First-principles data

Measurements on C8H24Cl2CuN4O8 (P-1) find a volume of 9.29 Å³/atom (297 K, diffraction). According to r²SCAN+rVV10, C₈H₂₄Cl₂CuN₄O₈ [P1̄] has a V/N of 8 A^3/atom. As measured, C6H18BGaO (P21/c) at ambient pressure has a volume of 9.26 Å³/atom (190 K, diffraction). At the optB88-vdW level, C₆H₁₈BGaO [P2₁/c] (at 1 GPa) shows a V/N of 8 A^3/atom. At the rev-vdW-DF2 level, Hf₂SnS₄Se₂ [P3m1] (at 2 GPa) shows a V/N of 22 A^3/atom. At the DFT (r2SCAN) level, In5GaP6 [C2/m] shows a V/N of 21 A^3/atom.